Relaxed structures from a DFT study of interstitial N in Sb2Se3 (Pnma)

They can include metastable forms and reference structures, such as a clean host or a free molecule. Learned potentials proposed many of the starting structures, and made any amorphous part.

A periodic cell (NSb24Se36, charge +1), relaxed in r2SCAN+rVV10 with forces of up to 0.35 eV/Å left:
61
Lattice="0 0 -11.609 0 -11.9659 0 -12.0115 0 0" pbc="T T T"
Sb -4.285 -8.974 -11.176
Se -10.404 -5.068 -11.168
Sb -4.295 -0.993 -11.161
Sb -4.254 -4.971 -11.137
Se -10.449 -9.085 -11.011
Se -10.441 -1.015 -10.993
Se -6.666 -8.992 -10.118
Se -6.643 -4.999 -10.115
Se -6.675 -1.002 -10.105
Sb -11.68 -3.207 -9.821
Sb -11.697 -11 -9.721
Sb -11.762 -6.824 -9.713
Se -3.456 -10.972 -9.36
Se -3.474 -6.996 -9.364
Se -3.495 -2.973 -9.352
N -0.56 -4.969 -8.882
Se -9.602 -6.924 -8.058
Se -9.62 -3.078 -8.056
Se -9.57 -10.984 -8.035
Sb -5.623 -10.94 -7.803
Sb -5.642 -6.955 -7.798
Sb -5.67 -2.969 -7.788
Se -0.75 -1.04 -7.262
Se -0.748 -8.923 -7.243
Se -0.668 -4.965 -7.088
Se -4.462 -4.962 -6.457
Se -4.475 -8.943 -6.413
Se -4.493 -0.982 -6.407
Sb -10.327 -9.001 -6.294
Sb -10.137 -5.017 -6.214
Sb -10.363 -1.031 -6.239
Sb -1.76 -10.919 -5.368
Sb -1.91 -2.804 -5.25
Se -7.57 -11.012 -5.2
Sb -1.88 -7.094 -5.171
Se -7.551 -7.042 -5.194
Se -7.559 -3.023 -5.199
Se -11.38 -10.983 -4.338
Se -11.48 -2.997 -4.292
Se -11.454 -6.976 -4.232
Sb -6.358 -5.028 -3.872
Sb -6.381 -9.03 -3.828
Sb -6.41 -1.022 -3.832
Se -2.622 -4.948 -3.488
Se -2.517 -9.028 -3.431
Se -2.534 -0.919 -3.429
Se -8.558 -8.99 -2.263
Se -8.521 -5.004 -2.304
Se -8.58 -1.012 -2.248
Sb -0.365 -4.991 -2.108
Sb -0.236 -8.953 -1.868
Sb -0.27 -0.959 -1.947
Se -5.388 -10.981 -1.505
Se -5.348 -6.987 -1.524
Se -5.362 -2.997 -1.515
Se -1.51 -10.951 -0.592
Se -1.517 -6.961 -0.622
Se -1.473 -2.947 -0.55
Sb -7.726 -6.99 -0.487
Sb -7.74 -3.014 -0.485
Sb -7.777 -10.968 -0.437

A periodic cell (NSb24Se36, atomic moments summing to 0.7 μB), relaxed in r2SCAN+rVV10 with forces of up to 0.10 eV/Å left:
61
Lattice="0 0 -11.609 0 -11.9659 0 -12.0115 0 0" pbc="T T T"
Sb -4.257 -8.934 -11.119
Sb -4.233 -4.969 -11.139
Sb -4.264 -0.968 -11.128
Se -10.5 -9.018 -11.013
Se -10.462 -4.997 -11.015
Se -10.486 -1.077 -11.012
Se -6.641 -8.954 -10.079
Se -6.641 -4.948 -10.065
Se -6.643 -0.974 -10.077
Sb -11.713 -11.016 -9.687
Sb -11.703 -3.055 -9.679
Sb -11.651 -6.998 -9.614
Se -3.469 -10.943 -9.31
Se -3.493 -6.951 -9.31
Se -3.466 -2.961 -9.323
Se -9.509 -11.038 -8.145
Se -9.493 -7.048 -8.067
Se -9.523 -3.021 -8.06
Sb -5.689 -6.918 -7.762
Sb -5.647 -2.942 -7.766
Sb -5.639 -10.915 -7.741
Se -0.696 -8.952 -7.49
Se -0.692 -1.052 -7.408
Se -0.632 -5.023 -7.292
Se -4.498 -8.892 -6.398
Se -4.491 -4.935 -6.408
Sb -10.317 -1.061 -6.372
Se -4.481 -0.951 -6.39
Sb -10.408 -9.211 -6.287
Sb -10.264 -5.119 -6.246
Sb -1.678 -10.938 -5.604
Sb -1.719 -2.994 -5.355
Sb -1.748 -6.969 -5.342
Se -7.546 -10.982 -5.174
N -11.617 -10.845 -5.162
Se -7.574 -6.995 -5.16
Se -7.564 -2.998 -5.16
Se -11.371 -7.065 -4.328
Se -11.352 -2.997 -4.335
Sb -6.378 -8.986 -3.818
Sb -6.394 -4.998 -3.807
Sb -6.36 -1.012 -3.817
Se -2.36 -0.882 -3.664
Se -2.41 -9.075 -3.636
Se -2.514 -4.999 -3.568
Se -10.947 -10.912 -3.473
Se -8.506 -8.91 -2.188
Se -8.543 -4.972 -2.215
Se -8.503 -1.01 -2.207
Sb -0.313 -1.014 -1.952
Sb -0.363 -8.973 -1.93
Sb -0.384 -4.985 -1.917
Se -5.353 -10.938 -1.474
Se -5.339 -6.946 -1.452
Se -5.34 -2.969 -1.476
Se -1.542 -10.978 -0.615
Se -1.629 -6.876 -0.567
Se -1.623 -3.039 -0.616
Sb -7.727 -10.956 -0.419
Sb -7.714 -6.942 -0.387
Sb -7.717 -3 -0.401

A periodic cell (NSb24Se36, charge -1), relaxed in r2SCAN+rVV10 with forces of up to 0.20 eV/Å left:
61
Lattice="0 0 -11.609 0 -11.9659 0 -12.0115 0 0" pbc="T T T"
Sb -4.253 -1.019 -11.264
Sb -4.256 -8.988 -11.213
Sb -4.236 -5.007 -11.213
Se -10.489 -9.139 -10.907
Se -10.468 -5.028 -10.904
Se -6.623 -5.028 -10.159
Se -6.629 -1.041 -10.182
Se -6.629 -9.011 -10.137
N -11.277 -1.04 -10.136
Sb -11.625 -7.056 -9.661
Sb -11.882 -2.922 -9.451
Sb -11.909 -11.149 -9.445
Se -3.481 -11.005 -9.413
Se -3.426 -7.004 -9.38
Se -3.474 -3.023 -9.406
Se -9.589 -11.01 -8.016
Se -9.511 -7.036 -7.993
Se -9.547 -3.015 -8.026
Sb -5.656 -10.935 -7.847
Sb -5.597 -6.987 -7.839
Sb -5.647 -3.017 -7.832
Se -0.702 -5.047 -7.16
Se -0.708 -1.034 -7.21
Se -0.697 -8.966 -7.124
Se -4.429 -8.987 -6.467
Se -4.437 -4.977 -6.455
Se -4.45 -0.998 -6.513
Sb -10.288 -9.02 -6.188
Sb -10.304 -5.017 -6.21
Sb -10.283 -1.048 -6.241
Sb -1.72 -7.003 -5.251
Se -7.47 -11.063 -5.226
Sb -1.807 -10.929 -5.191
Se -7.51 -7.063 -5.229
Se -7.474 -3.053 -5.214
Sb -1.814 -3.05 -5.201
Se -11.389 -11.012 -4.233
Se -11.344 -6.994 -4.223
Se -11.391 -3.038 -4.231
Sb -6.129 -1.066 -3.988
Sb -6.343 -9.041 -3.853
Sb -6.346 -5.072 -3.861
Se -2.667 -1.029 -3.514
Se -2.478 -9 -3.397
Se -2.485 -4.998 -3.396
Se -8.362 -1.046 -2.394
Se -8.538 -9.019 -2.309
Se -8.536 -5.032 -2.3
Sb -0.295 -1.029 -2.028
Sb -0.224 -9.016 -1.827
Sb -0.239 -4.974 -1.85
Se -5.294 -10.978 -1.561
Se -5.274 -3.056 -1.565
Se -5.385 -7.028 -1.534
Sb -7.743 -11.063 -0.556
Se -1.471 -6.989 -0.558
Se -1.429 -11.029 -0.544
Sb -7.775 -7.014 -0.463
Sb -7.71 -2.999 -0.538
Se -1.431 -2.961 -0.516
Se -10.269 -1.071 -0.081

A periodic cell (NSb24Se36, charge -3), relaxed in r2SCAN+rVV10 with forces of up to 0.13 eV/Å left:
61
Lattice="0 0 -11.609 0 -11.9659 0 -12.0115 0 0" pbc="T T T"
Se -10.398 -4.921 -11.174
Sb -4.333 -4.978 -11.137
Sb -4.339 -1.063 -11.13
Se -10.413 -1.031 -11.135
Se -10.407 -9.011 -10.902
Sb -3.613 -8.985 -10.907
N -1.367 -8.976 -10.827
Se -6.567 -9.011 -10.121
Sb -0.28 -10.727 -9.991
Sb -0.238 -7.291 -9.959
Se -6.696 -5.008 -10.049
Se -6.692 -1.009 -10.029
Sb -11.577 -2.988 -9.907
Se -3.472 -3.01 -9.354
Se -3.443 -11.045 -9.223
Se -3.466 -6.939 -9.23
Se -9.503 -10.985 -8.185
Se -9.528 -6.91 -8.195
Se -9.533 -2.974 -8.121
Sb -5.761 -10.924 -7.653
Sb -5.687 -2.97 -7.686
Sb -5.786 -6.982 -7.61
Se -0.621 -8.944 -7.488
Se -0.667 -0.898 -7.285
Se -0.668 -5.009 -7.244
Sb -10.174 -8.96 -6.583
Se -4.437 -4.982 -6.452
Se -4.469 -8.942 -6.392
Sb -10.229 -5.081 -6.356
Se -4.454 -0.959 -6.435
Sb -10.232 -0.864 -6.374
Sb -1.66 -2.933 -5.555
Sb -1.68 -10.898 -5.25
Sb -1.688 -6.921 -5.248
Se -7.481 -3.064 -5.205
Se -7.467 -11.011 -5.126
Se -7.465 -7.032 -5.125
Se -11.339 -2.957 -4.402
Se -11.288 -10.869 -4.337
Se -11.304 -7.029 -4.333
Sb -6.279 -9.039 -3.664
Sb -6.308 -5.024 -3.719
Sb -6.337 -1.058 -3.711
Se -2.406 -4.915 -3.601
Se -2.408 -0.964 -3.641
Se -2.561 -8.946 -3.392
Se -8.508 -5.02 -2.261
Se -8.54 -1.034 -2.263
Se -8.495 -9.003 -2.189
Sb -0.104 -4.849 -2.151
Sb -0.113 -1.06 -2.161
Se -5.358 -11.039 -1.545
Se -5.352 -6.972 -1.521
Se -5.392 -3.01 -1.44
Sb -0.653 -8.972 -1.34
Se -1.429 -2.951 -0.83
Se -1.648 -11.45 -0.697
Se -1.574 -6.483 -0.702
Sb -7.94 -3.04 -0.447
Sb -7.635 -10.922 -0.29
Sb -7.638 -7.095 -0.296

A periodic cell (NSb24Se36, charge +1), relaxed in r2SCAN+rVV10 with forces of up to 0.31 eV/Å left:
61
Lattice="0 0 -11.609 0 -11.9659 0 -12.0115 0 0" pbc="T T T"
Sb -4.213 -8.906 -11.14
Sb -4.235 -4.969 -11.109
Sb -4.243 -0.953 -11.109
Se -10.493 -8.985 -10.97
Se -10.508 -5.1 -10.971
Se -10.511 -1.081 -10.985
Sb -0.098 -7.037 -10.161
Se -6.624 -8.976 -10.126
Se -6.648 -4.935 -10.091
Se -6.661 -0.972 -10.131
Sb -11.72 -11.002 -9.689
Sb -11.763 -3.074 -9.715
Se -3.269 -6.968 -9.443
Se -3.458 -10.94 -9.32
Se -3.489 -2.969 -9.3
Se -9.515 -11.016 -8.107
Se -9.55 -3.066 -8.114
Sb -5.754 -6.912 -7.921
Se -9.173 -7.036 -7.845
Sb -5.656 -10.917 -7.747
Sb -5.681 -2.954 -7.721
Se -0.571 -8.963 -7.325
Se -0.661 -5.048 -7.325
Se -0.665 -1.023 -7.341
N -7.598 -6.722 -6.809
Se -4.621 -8.865 -6.392
Se -4.575 -5.003 -6.41
Sb -10.257 -1.077 -6.389
Se -4.485 -0.947 -6.392
Sb -10.322 -4.983 -6.256
Sb -10.242 -9.112 -6.228
Sb -1.767 -7.021 -5.464
Sb -1.759 -11.001 -5.425
Sb -1.785 -3.004 -5.45
Se -7.567 -11.004 -5.164
Se -7.568 -3 -5.16
Se -7.812 -6.965 -4.955
Se -11.412 -3.017 -4.366
Se -11.397 -11.025 -4.329
Se -11.429 -7.015 -4.325
Sb -6.342 -9.094 -3.808
Sb -6.388 -1.018 -3.768
Sb -6.344 -4.889 -3.744
Se -2.507 -9.013 -3.605
Se -2.516 -5.012 -3.623
Se -2.51 -1.017 -3.603
Se -8.531 -8.947 -2.254
Sb -0.275 -9.079 -2.184
Se -8.544 -4.973 -2.235
Sb -0.297 -4.925 -2.189
Se -8.581 -0.992 -2.232
Sb -0.37 -1.013 -1.984
Se -5.365 -10.972 -1.53
Se -5.338 -6.953 -1.481
Se -5.389 -2.967 -1.525
Se -1.53 -6.987 -0.848
Se -1.522 -10.965 -0.661
Se -1.557 -3.009 -0.678
Sb -7.724 -10.977 -0.439
Sb -7.721 -6.983 -0.443
Sb -7.757 -2.957 -0.429

A periodic cell (NSb24Se36, charge +2, atomic moments summing to 0.7 μB), relaxed in r2SCAN+rVV10 with forces of up to 0.29 eV/Å left:
61
Lattice="0 0 -11.609 0 -11.9659 0 -12.0115 0 0" pbc="T T T"
Sb -4.251 -8.916 -11.138
Sb -4.263 -4.94 -11.14
Sb -4.231 -0.957 -11.07
Se -10.491 -8.983 -10.979
Se -10.5 -5.121 -10.966
Se -10.513 -1.084 -10.984
Sb -0.079 -7.05 -10.174
Se -6.679 -0.956 -10.157
Se -6.637 -8.932 -10.049
Se -6.635 -4.985 -10.013
Sb -11.707 -11.004 -9.668
Sb -11.751 -3.085 -9.7
Se -3.332 -6.962 -9.422
Se -3.472 -10.943 -9.295
Se -3.493 -2.941 -9.301
Se -9.495 -11.018 -8.106
Se -9.548 -3.074 -8.102
Sb -5.687 -6.911 -7.954
Se -9.141 -7.049 -7.883
Sb -5.673 -10.917 -7.735
Sb -5.705 -2.944 -7.729
Se -0.548 -8.964 -7.325
Se -0.671 -5.05 -7.331
Se -0.661 -1.03 -7.347
N -7.594 -6.59 -6.894
Se -4.574 -4.994 -6.457
Se -4.639 -8.861 -6.387
Sb -10.25 -1.075 -6.401
Se -4.498 -0.952 -6.372
Sb -10.223 -9.109 -6.22
Sb -10.355 -4.974 -6.225
Sb -1.757 -7.032 -5.475
Sb -1.741 -11.021 -5.42
Sb -1.783 -3.015 -5.448
Se -7.568 -3.001 -5.153
Se -7.566 -11.01 -5.125
Se -7.749 -6.929 -5.035
Se -11.398 -3.038 -4.382
Se -11.386 -11.023 -4.314
Se -11.424 -7.029 -4.326
Sb -6.329 -9.108 -3.758
Sb -6.34 -1.03 -3.83
Sb -6.327 -4.894 -3.741
Se -2.526 -9.022 -3.616
Se -2.528 -5.021 -3.63
Se -2.493 -1.039 -3.606
Se -8.554 -8.919 -2.27
Sb -0.311 -9.1 -2.187
Se -8.537 -4.986 -2.249
Sb -0.324 -4.944 -2.184
Se -8.552 -1.001 -2.235
Sb -0.364 -1.02 -1.956
Se -5.386 -10.926 -1.555
Se -5.349 -6.952 -1.461
Se -5.376 -2.978 -1.499
Se -1.562 -6.99 -0.829
Se -1.532 -10.982 -0.65
Se -1.55 -3.024 -0.664
Sb -7.751 -10.988 -0.47
Sb -7.748 -6.975 -0.446
Sb -7.76 -2.934 -0.441

A periodic cell (NSb24Se36, charge +3), relaxed in r2SCAN+rVV10:
61
Lattice="0 0 -11.609 0 -11.9659 0 -12.0115 0 0" pbc="T T T"
Sb -4.277 -4.963 -11.266
Sb -4.258 -8.967 -11.2
Sb -4.287 -0.96 -11.206
Se -10.509 -8.993 -10.938
Se -10.349 -5.115 -10.946
Se -10.524 -0.967 -10.894
Se -6.663 -8.936 -10.123
Se -6.623 -4.981 -10.121
Se -6.64 -0.98 -10.071
Sb -11.819 -10.95 -9.71
Sb -11.787 -7.071 -9.584
Se -3.515 -10.958 -9.373
Se -3.453 -6.966 -9.396
Se -3.452 -2.991 -9.389
Sb -11.756 -2.839 -9.415
Se -9.542 -10.933 -8.059
Se -9.544 -6.948 -8.119
Se -9.464 -3.046 -8.101
Sb -5.659 -2.884 -7.976
Sb -5.647 -7.053 -7.923
Sb -5.643 -10.953 -7.724
Se -0.61 -1.059 -7.368
Se -0.673 -8.914 -7.263
Se -0.676 -4.969 -7.261
Se -4.453 -4.966 -6.532
Se -4.485 -8.94 -6.401
Se -4.511 -0.994 -6.415
Sb -10.282 -9.031 -6.297
Sb -10.26 -4.997 -6.304
Sb -10.237 -0.921 -6.296
Sb -1.771 -6.958 -5.364
Sb -1.751 -2.957 -5.298
Se -7.558 -11.028 -5.176
Sb -1.815 -10.914 -5.233
Se -7.58 -6.992 -5.17
Se -7.611 -3.131 -5.063
Se -11.335 -10.998 -4.416
Sb -6.014 -5.064 -4.333
Se -11.434 -6.873 -4.166
Se -11.386 -3.028 -4.156
Sb -6.378 -9.009 -3.855
Sb -6.383 -1.075 -3.82
Se -2.645 -4.943 -3.59
Se -2.488 -8.979 -3.503
Se -2.501 -0.963 -3.477
Se -8.564 -8.974 -2.261
Sb -0.367 -4.983 -2.232
Se -8.585 -1.004 -2.248
Se -8.943 -4.943 -2.112
Sb -0.26 -8.928 -1.923
Sb -0.293 -0.995 -1.923
Se -5.381 -10.969 -1.498
Se -5.343 -6.968 -1.526
Se -5.48 -3.033 -1.497
N -10.485 -5.468 -1.158
Se -1.432 -6.88 -0.686
Sb -7.815 -10.977 -0.566
Se -1.525 -10.912 -0.582
Se -1.366 -3.053 -0.63
Sb -7.658 -7.056 -0.396
Sb -7.808 -2.943 -0.36

A periodic cell (NSb24Se36, charge +2, atomic moments summing to 0.7 μB), relaxed in r2SCAN+rVV10 with forces of up to 0.28 eV/Å left:
61
Lattice="0 0 -11.609 0 -11.9659 0 -12.0115 0 0" pbc="T T T"
Sb -4.195 -8.932 -11.134
Sb -4.216 -4.975 -11.125
Sb -4.184 -0.978 -11.06
Se -10.445 -8.993 -10.984
Se -10.467 -1.069 -10.967
Se -10.432 -5.116 -10.918
Sb -0.016 -7.05 -10.162
Se -6.639 -1.01 -10.165
Se -6.613 -4.983 -10.066
Se -6.574 -8.934 -10.021
Sb -11.683 -11.003 -9.685
Sb -11.684 -3.074 -9.646
Se -3.277 -6.963 -9.42
Se -3.447 -10.973 -9.307
Se -3.456 -2.988 -9.29
Se -9.488 -10.977 -8.083
Se -9.478 -3.03 -8.073
Sb -5.65 -6.989 -7.952
Se -9.119 -6.997 -7.856
Sb -5.657 -10.935 -7.721
Sb -5.648 -2.976 -7.699
Se -0.618 -8.958 -7.313
Se -0.553 -5.033 -7.289
Se -0.617 -1.015 -7.322
N -7.554 -7.297 -6.866
Se -4.545 -8.886 -6.431
Se -4.563 -5.012 -6.387
Sb -10.204 -1.023 -6.383
Se -4.448 -0.956 -6.382
Sb -10.304 -9.079 -6.208
Sb -10.229 -4.946 -6.178
Sb -1.727 -6.972 -5.451
Sb -1.733 -10.988 -5.412
Sb -1.718 -2.984 -5.402
Se -7.505 -11.004 -5.149
Se -7.519 -2.997 -5.134
Se -7.74 -7.047 -5.011
Se -11.357 -10.983 -4.334
Se -11.391 -6.99 -4.31
Se -11.353 -2.997 -4.307
Sb -6.297 -1.01 -3.819
Sb -6.279 -9.108 -3.738
Sb -6.28 -4.888 -3.728
Se -2.482 -8.984 -3.603
Se -2.477 -4.986 -3.585
Se -2.454 -0.997 -3.574
Se -8.497 -8.961 -2.262
Se -8.511 -5.02 -2.262
Sb -0.268 -9.057 -2.165
Sb -0.265 -4.896 -2.157
Se -8.512 -0.995 -2.239
Sb -0.32 -1.003 -1.936
Se -5.35 -3.014 -1.557
Se -5.327 -10.962 -1.527
Se -5.31 -6.979 -1.477
Se -1.506 -6.974 -0.803
Se -1.492 -10.946 -0.639
Se -1.498 -2.991 -0.632
Sb -7.698 -11.034 -0.464
Sb -7.716 -2.978 -0.451
Sb -7.701 -6.986 -0.443

A periodic cell (NSb24Se36, charge +2, atomic moments summing to 0.7 μB), relaxed in r2SCAN+rVV10 with forces of up to 0.23 eV/Å left:
61
Lattice="0 0 -11.609 0 -11.9659 0 -12.0115 0 0" pbc="T T T"
Sb -4.301 -4.988 -11.153
Sb -4.295 -0.993 -11.154
Sb -4.307 -8.991 -11.131
Se -10.809 -8.771 -10.986
Se -10.542 -1.017 -10.958
Se -10.532 -5.001 -10.903
Se -6.67 -8.997 -10.061
Se -6.664 -5.037 -10.094
Se -6.663 -1.022 -10.067
Sb -11.982 -11.043 -9.757
Sb -11.777 -3.027 -9.722
Se -3.481 -3.028 -9.359
Se -3.478 -10.97 -9.338
Se -3.462 -7.019 -9.326
Sb -11.84 -6.803 -9.228
Se -9.633 -10.914 -8.272
Se -9.504 -6.996 -8.082
Se -9.527 -3.027 -8.125
Sb -5.653 -10.974 -7.741
Sb -5.607 -6.983 -7.717
Sb -5.622 -3.01 -7.737
Se -0.676 -8.948 -7.279
Se -0.752 -1.004 -7.313
Se -0.614 -4.977 -7.238
Sb -10.291 -1.032 -6.462
Sb -10.239 -9.059 -6.373
Se -4.444 -4.986 -6.363
Se -4.481 -0.997 -6.385
Se -4.472 -8.982 -6.329
Sb -10.202 -4.909 -6.236
Sb -1.777 -11.028 -5.409
Sb -1.73 -6.971 -5.256
Se -7.626 -11.062 -5.219
Se -7.595 -7.035 -5.175
Se -7.573 -3.066 -5.181
Sb -1.763 -2.958 -5.246
Se -11.327 -11.112 -4.485
Se -11.303 -2.98 -4.383
Se -11.336 -7.017 -4.204
Sb -6.466 -9.051 -3.864
Sb -6.405 -5.053 -3.793
Sb -6.452 -1.051 -3.804
Se -2.475 -1.001 -3.523
Se -2.345 -8.962 -3.446
Se -2.468 -4.982 -3.447
Sb -11.916 -9.226 -2.487
Se -8.635 -9.044 -2.215
Se -8.584 -5.022 -2.22
Se -8.598 -1.038 -2.207
Sb -0.256 -4.916 -1.931
Sb -0.265 -1.041 -1.898
Se -5.418 -11.002 -1.475
Se -5.437 -7.033 -1.508
Se -5.394 -3.028 -1.464
N -11.77 -7.939 -0.75
Se -1.398 -10.951 -0.743
Se -1.54 -2.959 -0.593
Se -1.335 -6.984 -0.506
Sb -7.774 -11.055 -0.387
Sb -7.8 -7.033 -0.431
Sb -7.778 -3.066 -0.405

A periodic cell (NSb24Se36, charge +1), relaxed in r2SCAN+rVV10 with forces of up to 0.14 eV/Å left:
61
Lattice="0 0 -11.609 0 -11.9659 0 -12.0115 0 0" pbc="T T T"
Sb -4.286 -8.945 -11.165
Sb -4.278 -0.958 -11.18
Se -10.588 -5.175 -11.119
Sb -4.277 -4.971 -11.13
Se -10.505 -9.021 -10.98
N -11.956 -3.951 -10.863
Se -10.521 -0.932 -10.92
Se -6.669 -8.97 -10.108
Se -6.659 -4.993 -10.084
Se -6.651 -0.997 -10.121
Sb -11.75 -10.94 -9.709
Sb -11.81 -7.076 -9.684
Se -3.468 -10.968 -9.36
Se -3.458 -2.978 -9.363
Se -3.482 -6.976 -9.346
Sb -11.982 -2.645 -9.242
Se -9.595 -7.031 -8.117
Se -9.651 -2.984 -8.112
Se -9.583 -10.987 -8.016
Sb -5.621 -10.947 -7.768
Sb -5.661 -6.949 -7.771
Sb -5.613 -2.947 -7.75
Se -0.707 -4.934 -7.368
Se -0.755 -9.031 -7.173
Se -0.718 -0.858 -7
Se -4.486 -8.942 -6.4
Se -4.472 -4.954 -6.41
Se -4.439 -0.952 -6.379
Sb -10.295 -9.012 -6.315
Sb -10.332 -5.013 -6.345
Sb -10.285 -0.939 -6.108
Sb -1.833 -7.016 -5.362
Se -7.559 -11.011 -5.181
Sb -1.765 -10.946 -5.171
Se -7.589 -7.019 -5.199
Se -7.562 -3.02 -5.217
Sb -1.781 -2.904 -5.234
Se -11.432 -6.997 -4.358
Se -11.369 -3.049 -4.265
Se -11.329 -10.951 -4.21
Sb -6.406 -5.021 -3.865
Sb -6.423 -8.997 -3.815
Sb -6.384 -1.032 -3.825
Se -2.546 -8.9 -3.468
Se -2.513 -4.969 -3.482
Se -2.451 -1.08 -3.314
Sb -0.199 -5.203 -2.307
Se -8.563 -4.996 -2.271
Se -8.591 -8.975 -2.24
Se -8.56 -1.024 -2.241
Sb -0.358 -8.957 -1.895
Sb -0.127 -0.96 -1.897
Se -5.386 -10.981 -1.5
Se -5.391 -6.983 -1.491
Se -5.388 -3.001 -1.503
Se -1.522 -10.983 -0.612
Se -1.547 -6.978 -0.633
Sb -7.762 -7.015 -0.453
Se -1.162 -3.287 -0.537
Sb -7.767 -11.007 -0.431
Sb -7.759 -3.03 -0.447

A periodic cell (NSb24Se36, charge +1), relaxed in r2SCAN+rVV10:
61
Lattice="0 0 -11.609 0 -11.9659 0 -12.0115 0 0" pbc="T T T"
Sb -4.226 -8.907 -11.175
Sb -4.214 -4.912 -11.164
Sb -4.256 -0.931 -11.175
Se -10.415 -5.177 -10.966
Se -10.427 -1.347 -11.036
Se -10.378 -9.091 -10.842
Se -6.602 -8.918 -10.118
Se -6.601 -4.952 -10.109
Se -6.623 -0.957 -10.097
Sb -0.293 -11.779 -9.99
Sb -11.698 -7.086 -9.664
Sb -11.709 -3.255 -9.74
N -10.95 -10.288 -9.507
Se -3.414 -6.935 -9.351
Se -3.476 -10.893 -9.345
Se -3.445 -2.94 -9.35
Se -9.65 -10.808 -8.226
Se -9.55 -7.016 -7.991
Se -9.573 -3.074 -8.025
Sb -5.654 -10.889 -7.77
Sb -5.591 -6.901 -7.798
Sb -5.629 -2.925 -7.799
Se -0.727 -8.984 -7.155
Se -0.695 -5.019 -7.183
Se -0.747 -1.027 -7.2
Se -4.465 -8.91 -6.387
Se -4.452 -4.899 -6.41
Se -4.481 -0.917 -6.426
Sb -10.265 -5.057 -6.265
Sb -10.318 -9.031 -6.216
Sb -10.375 -1.124 -6.248
Sb -1.772 -6.989 -5.369
Sb -1.802 -10.946 -5.325
Sb -1.809 -3.01 -5.321
Se -7.623 -10.974 -5.241
Se -7.547 -6.965 -5.188
Se -7.566 -2.989 -5.19
Se -11.374 -2.938 -4.317
Se -11.424 -11.002 -4.245
Se -11.416 -6.962 -4.227
Sb -6.416 -8.977 -3.876
Sb -6.415 -0.985 -3.87
Sb -6.37 -4.976 -3.821
Se -2.492 -8.983 -3.466
Se -2.508 -4.969 -3.492
Se -2.562 -1.006 -3.484
Se -8.558 -8.951 -2.235
Sb -0.214 -8.872 -2.172
Se -8.531 -4.95 -2.244
Se -8.554 -0.959 -2.238
Sb -0.317 -1.067 -2.127
Sb -0.341 -4.985 -1.976
Se -5.352 -10.925 -1.495
Se -5.32 -6.943 -1.543
Se -5.318 -2.937 -1.521
Se -1.378 -10.916 -0.657
Se -1.436 -6.984 -0.615
Se -1.518 -3.004 -0.588
Sb -7.673 -6.941 -0.452
Sb -7.697 -2.956 -0.467
Sb -7.723 -10.928 -0.442

A periodic cell (NSb24Se36, atomic moments summing to 0.7 μB), relaxed in r2SCAN+rVV10 with forces of up to 0.42 eV/Å left:
61
Lattice="0 0 -11.609 0 -11.9659 0 -12.0115 0 0" pbc="T T T"
Sb -4.286 -4.99 -11.173
Se -10.536 -9.005 -10.983
Sb -4.16 -8.837 -11.014
Se -10.512 -5.032 -10.992
Se -10.533 -1.064 -10.992
Sb -4.178 -1.141 -11.001
Se -6.597 -8.98 -10.053
Se -6.678 -4.997 -10.131
Se -6.591 -0.998 -10.013
Sb -11.73 -11.017 -9.662
Sb -11.731 -6.996 -9.639
Sb -11.732 -3.052 -9.636
Se -3.375 -10.961 -9.282
Se -3.49 -6.912 -9.251
Se -3.493 -3.063 -9.25
Se -9.558 -10.989 -8.105
Se -9.545 -7.003 -8.085
Se -9.549 -3.006 -8.095
Sb -5.622 -10.974 -7.878
Sb -5.753 -6.959 -7.681
Sb -5.754 -2.973 -7.693
Se -0.684 -8.985 -7.307
Se -0.659 -4.984 -7.304
Se -0.688 -1.004 -7.307
Se -4.508 -8.945 -6.389
Se -4.502 -4.972 -6.388
Se -4.502 -0.993 -6.409
Sb -10.306 -8.997 -6.292
Sb -10.255 -5.009 -6.264
Sb -10.307 -1.029 -6.296
Se -7.593 -11.023 -5.353
Sb -1.777 -10.953 -5.356
Sb -1.746 -6.959 -5.363
Sb -1.753 -2.996 -5.372
Se -7.629 -6.96 -5.234
Se -7.641 -3.096 -5.237
Se -11.4 -10.981 -4.335
Se -11.364 -6.983 -4.339
Se -11.375 -3.002 -4.333
Sb -6.307 -9.195 -3.933
Sb -6.425 -5.009 -3.947
Sb -6.305 -0.844 -3.87
Se -2.509 -8.955 -3.563
Se -2.527 -4.986 -3.553
Se -2.534 -1.006 -3.569
N -5.53 -10.996 -3.011
Se -8.493 -9.056 -2.27
Se -8.518 -0.951 -2.263
Se -8.531 -4.998 -2.214
Sb -0.342 -8.956 -1.99
Sb -0.356 -4.958 -2.003
Sb -0.366 -0.976 -2.019
Se -5.313 -7.027 -1.441
Se -5.317 -2.945 -1.44
Se -5.448 -10.97 -1.202
Se -1.573 -10.941 -0.681
Se -1.552 -6.95 -0.643
Se -1.559 -2.963 -0.65
Sb -8.008 -10.999 -0.45
Sb -7.708 -7.025 -0.426
Sb -7.726 -3.024 -0.448
